| Crystal | Space group | Case | Theory | Remark | Result | experiment |
|---|---|---|---|---|---|---|
| Al4In4P4Sb3As | R3m, #160 | under biaxial strain of +0.5% in the (0001) plane | PET-MAD-S 1.6 (machine-learned potential) | - | strain energy 0.484 meV atom⁻¹; average in-plane stress (tensile positive) 0.599 GPa | - |
| FeCo | Pmm2, #25 | -3% biaxial strain in (001), no Poisson relaxation | MACE-MPA-0 (machine-learned potential) | - | strain energy 34.09 meV atom⁻¹; average in-plane stress (tensile positive) -16.76 GPa | - |
| Sn2CuAg5 | Pm, #6 | uniaxially strained by -0.5% along [100] | DFT-PBEsol | - | distance from Sn to its farthest first-shell neighbor 3.028 Å; mean strain normal to the load axis 0.195 % | - |
| VMoS2Se2 | P3m1, #156 | under biaxial strain of -3% in the (0001) plane | PBE+D3(BJ) | doubtful: the average over energy may be far from the value at the Fermi level itself, and can even change the other way | density of states N(E) averaged over approximately EF ± 0.2 eV 0.309 states/eV per atom; spin polarization P close to the Fermi level -13.24 % | - |
| PbSnBa6O2 | Fm-3m, #225 | - | SevenNet-0 (machine-learned potential) | - | cell volume per atom 34.0 Å^3/atom | - |
| ordered Cd0.625Zn0.375Se | Cm, #8 | - | Stillinger-Weber (force field) | without LO-TO splitting | maximum zone-center phonon frequency (no LO-TO splitting) 312 1/cm | - |
| zinc-blende InAs | F-43m | -0.8% biaxial strain in the (001) plane | r2SCAN+D3(BJ) | - | calculated Eg (direct) 0.172 eV | unstrained InAs (sphalerite, F-43m): band gap 0.36 eV (at Γ) |
| RuCr2Nd2Ge5 | Ibam, #72 | - | DFT-PBE | - | unit cell dimension a 9.961 Å; b 12.58 Å; unit cell dimension c 5.929 Å | - |
| ZrGeO4 | R-3m | - | rigid-ion Morse (force field) | - | compression modulus 101 GPa | ZrGeO4 (I41/a): bulk modulus 238 GPa |
| InPdYO4 | I4mm, #107 | - | DFT-PBE | - | formation energy from the elements -1.75 eV/atom | - |
| NiO | R-3m, #166 | under biaxial strain of +3% in the (11-20) plane | DFT-PBEsol | doubtful | electron band mass 0.95 m_0 | - |
| CuCaP | P63/mmc, #194 | ε = +3% along [0001], all other strain components zero | rev-vdW-DF2 | - | density of states N(E) averaged over approximately EF ± 0.2 eV 0.184 states/eV per atom | - |
| BiFeCl | Pmn21, #31 | - | DFT-PBEsol | - | formation energy from the elements -0.08 eV/atom | - |
| MgGeO3 | C2/m | -2% biaxial strain in the (001) plane | revPBE+D3(BJ) | - | calculated band gap Eg 3.13 eV | unstrained MgGeO3 (Pbca): optical gap 5.68 eV (polycrystal, 295 K, diffuse reflectance) |
| Ni4SiGe3 | Pm | +2% biaxial strain in the (001) plane, other dimensions held | PET-MAD-S 1.6 (machine-learned potential) | - | strain energy 4.918 meV atom⁻¹; average in-plane stress (tensile positive) 6.406 GPa | - |
| ordered Ga0.75Al0.25As | Fmm2, #42 | - | HSE06@PBE | - | calculated band gap Eg 1.53 eV | Ga0.75Al0.25As (alloy, F-43m): band gap 1.81 eV (film, 300 K, direct, reflectivity) |
| delta-WN | P-6m2 | +1% uniaxial strain along [1-100] | DFT-PBEsol | - | density of states N(E) averaged over approximately EF ± 0.2 eV 0.495 states/eV per atom; mean magnitude of the group velocity on the Fermi surface 7.226 10⁵ m/s; strain energy 1.650 meV atom⁻¹; longitudinal stress in uniaxial tension (+) or compression (−) 5.385 GPa | - |
| ZnSiN2 | Ima2, #46 | - | DFT (r2SCAN) | doubtful | density of states N(E) averaged over approximately EF ± 0.2 eV 0.023 states/eV per atom | - |
| HfTe5 | - | two-dimensional crystal, strained +3% along both in-plane axes | DFT (r2SCAN) | - | mean nearest-neighbour distance 2.900 Å; geometric thickness (center to center of the outermost atoms) 5.347 Å; shortest Hf–neighbor distance in the first coordination shell 2.984 Å; distance from Hf to its farthest first-shell neighbor 3.027 Å | - |
| NiSr3O4F | I4/mcm, #140 | - | PBE+U | - | cell volume per atom 14.8 Å^3/atom | - |
| rutile-type ZnF2 | - | ε = +3% along [001], all other strain components zero | HSE06@PBE | - | calculated band gap Eg 5.78 eV | unstrained ZnF2 (P42/mnm): band gap 7.0 eV |
| NiRuAl2 | P4/mmm | - | DFT-PBEsol | - | density of states N(E) averaged over approximately EF ± 0.2 eV 0.346 states/eV per atom; mean magnitude of the group velocity on the Fermi surface 5.357 10⁵ m/s; Voigt–Reuss–Hill shear modulus 108.7 GPa; isotropic Young's modulus in the Voigt–Reuss–Hill (VRH) scheme 274.1 GPa; c11 303.6 GPa; c12 139.8 GPa | - |
| Heusler MnNi2Sb | Fm-3m, #225 | - | DFT-PBEsol | - | lowest Γ-point phonon frequency excluding acoustic modes (imaginary reported as negative) 131.6 1/cm | - |
| AlGaAsSb | Pmm2, #25 | - | SevenNet-0+D3(BJ) (machine-learned potential) | - | cell volume per atom 25.7 Å^3/atom | - |